Calculated properties

Crystal & Space group & Case & Theory & Remark & Result & expt. \\
\hline
Sr3Sc2Ag2O5Se2 & I4/mmm & - & r²SCAN & - & calculated smallest direct gap 1.770 eV & band gap = 2.4 eV (polycrystal, 295 K, diffuse reflectance) \\
antifluorite dicalcium germanide & - & - & HSE06 & - & calculated smallest direct gap 1.085 eV & - \\
Mg2SiO4 & P-3m1 & +0.5% biaxial strain in the (0001) plane & HSE06 & - & calculated smallest direct gap 6.632 eV & unstrained Mg2SiO4 (forsterite, Pnma): optical gap = 7.5 eV (single crystal, onset of absorption, possibly excitonic, band gap may be higher, optical transmission) \\
2H-zinc selenide & - & strained +3.6% in shear between [11-20] and [1-100] & r2SCANh & - & calculated smallest direct gap 2.439 eV & unstrained ZnSe (wurtzite, P63mc): band gap = 2.79 eV (300 K, direct) \\
Al2Se5 (aluminum selenide) & C2/m, #12 & -3% [010] uniaxial strain & DD-r2SCANH & doubtful: the step to a band edge, which was taken from another method's bands, may not hold here & calculated smallest direct gap 2.601 eV & - \\
ordered MgPbSe1.5Te0.5 & Cm, #8 & - & HSE06 & - & calculated smallest direct gap 1.972 eV & - \\
KNaTeBr4Cl2 & C2 & - & HSE12 & - & calculated smallest direct gap 3.717 eV & - \\
LT-zirconium molybdate & - & +2% strain along [001], no Poisson relaxation & HSE06 & - & calculated smallest direct gap 4.819 eV & - \\
ordered Ga0.5Al0.5As0.25Sb0.75 & Cm, #8 & - & HSE06 & - & calculated smallest direct gap 1.063 eV; hole mass (harmonic mean over directions) 0.161 m_e & - \\
GaAl3P3Sb & Amm2 & - & r²SCAN & - & calculated smallest direct gap 0.850 eV & - \\
In3Ga3Sb2P4 & Cm & -0.8% biaxial strain in the (001) plane & HSE06 & - & calculated smallest direct gap 0.744 eV & - \\
Sr2MgS3 (strontium magnesium sulfide) & P-3m1, #164 & - & M06-2X & - & calculated smallest direct gap 6.233 eV & - \\